DFT results

1. La5Tl2 in Pnma: r²SCAN volume 34.4 Å3/atom
2. GaPtSi in P4/nmm, tetragonal: r²SCAN shear modulus μ 21 GPa, E-modulus 60 GPa
3. calcium peroxide in Pa3̄, cubic: r²SCAN, without spin-orbit coupling, over all directions electron band mass 4.66 m0
4. Hg₂K₄PoSe in R3̄m, rhombohedral: r²SCAN+rVV10 volume 33.0 Å3/atom
5. silver bismuth sulfide in Fd3̄m, cubic: r²SCAN+rVV10 volume 21.9 Å3/atom [observed: AgBiS2 (P-3m1): volume = 22.79 Å³/atom (diffraction)]
6. KN₇P₄ in Pnma, orthorhombic, C_N: the study of a defect (r²SCAN, against HSE06's band edges) E_peak of the acceptor emission 2.85 eV, ΔEf of the defect at midgap under optimal growth conditions for its formation 0.68 eV
7. Cs3RbTlAl3S8 in Cc, start: r²SCAN: GW (G0W0@r²SCAN) computed Eg 3.44 eV
8. AgAs₂GaLi₄Se in Cccm, orthorhombic: HSE06 computed minimum direct energy gap 1.59 eV, computed Eg^SOC 1.43 eV, density ρ 4.31 g/cm^3, E_compound − E_competing phases 48 meV atom⁻¹
9. Lu5Bi3S12 in P21/m: perturbation theory for the dielectric response (r²SCAN) high-frequency relative permittivity used in polaron modelling 7.16
10. BeCo₂Si in Fm3̄m, cubic: r²SCAN bulk modulus K 241 GPa
11. O₅SbV in Pnma, orthorhombic: r²SCAN+U+rVV10 shear modulus μ 42 GPa, E-modulus 104 GPa
12. C₅₃Ti in F4̄3m, cubic: HSE06 computed Eg 3.84 eV